Simulation summary

At the HSE06 level, Rb3TcO4 (I-42m) (+2% uniaxial strain along [100]) shows a mean electron mass of 1.46 electron masses.
According to r²SCAN, Ag2BiSbO4 (C2) (remark: without LO-TO splitting) has a top optical phonon of 629 cm⁻¹.
According to r²SCAN, Al2TiO5 (Pnnm) (at 5 GPa) has a volume of 11 Å³ per atom.
According to SG4, MgScAg2 (P4/mmm) has an energy of formation of -0.3 eV per atom.
At the revTPSS level, ordered Hf0.25Zr0.75O2 (C2/m) (remark: doubtful) shows a mean electron mass of 0.79 electron masses.
According to r²SCAN+D3(BJ), C22H14N2 (P21/c) (at 6 GPa) has a lowest optical phonon at the zone centre (negative if imaginary) of 64.05 cm⁻¹.
According to MS2, A15 triniobium germanide (Pm-3n) (-1% biaxial strain in the (111) plane) (remark: doubtful: the cells may differ in a second way, such as a distortion that only some of them made, so their differences needn't come from the stated change) has a density of states within about 0.2 eV of the Fermi level of 1.291 states/eV per atom.
According to PET-OMat-S (machine-learned potential), TaMo2 (Fd-3m) (on the lattice of TaCr2) has a longitudinal speed of sound in a polycrystal of 6.377 km/s, a transverse speed of sound in a polycrystal of 2.310 km/s and an elastic Debye temperature of 325.2 K.
At the GFN1-xTB (tight binding) level, ZrPt7 (Fm-3m) (+1.5% uniaxial strain along [111]) shows a volume of 18 Å³ per atom.
According to HSE06, WC-type zirconium monotelluride has a volume of 24 Å³ per atom. When it is measured, the volume is 23.68 Å³/atom (diffraction).
According to r²SCAN, Sr2In6Cd (P-3m1) has a calculated band gap of 0.0 eV.
At the HSE06 level, Cs4K2SbP (P-6m2) (-1% uniaxial strain along [0001]) shows a calculated band gap of 0.7 eV.